r²SCAN run on HfSiO4 in I41/amd, no spin finished: V/N = 10.8 Å³/atom [experiment: HfSiO4 (I41/amd): volume 10.73 Å³/atom (diffraction)]
r²SCAN run on Cu2ZnSiSeS3 in Pc, (010) surface finished: surface energy = 0.37 J/m²